{"formula": "Tc3NiPd2", "sg": "Pmmn", "case": "neutral Ni vacancy", "xc": "r²SCAN", "total magnetic moment change ΔM upon vacancy formation [μB]": 0.00}
{"formula": "ZrRb2Sb2Te6", "sg": "No. 12", "xc": "r2SCAN+rVV10", "shear modulus G [GPa]": 15, "elastic modulus [GPa]": 37}
{"formula": "ScAl2", "sg": "P6/mmm", "xc": "r²SCAN", "volumetric mass density [g/cm³]": 3.01, "energy above the convex hull of competing phases [meV atom⁻¹]": 33, "cohesive energy per atom [eV/atom]": 4.24, "D(EF) [per eV per atom]": 0.35, "experiment": "ScAl2 (Fd-3m): density = 3.017 g/cm³ (X-ray density)"}
{"formula": "Ni3Al2Te", "sg": "R-3m", "xc": "r²SCAN", "heat of formation [eV/atom]": -0.4}
{"formula": "DyYF6", "sg": "P321", "xc": "HSE06", "remark": "4f moments left out", "net spin moment [μ_B/atom]": 0.0}
{"formula": "Rh3Gd", "sg": "No. 166", "xc": "r²SCAN", "shear modulus G [GPa]": 55, "elastic modulus [GPa]": 149}
{"formula": "CuMn2O4 (copper manganite)", "sg": "No. 91", "xc": "r2SCAN+U", "volume per atom [Å³/atom]": 11, "experiment": "CuMn2O4 (Fd-3m): volume = 10.25 Å³/atom (diffraction)"}
{"formula": "kukharenkoite-(La) (Ba2LaC3O9F)", "xc": "r²SCAN", "volume per atom [Å³/atom]": 14, "experiment": "volume = 13.68 Å³/atom (diffraction)"}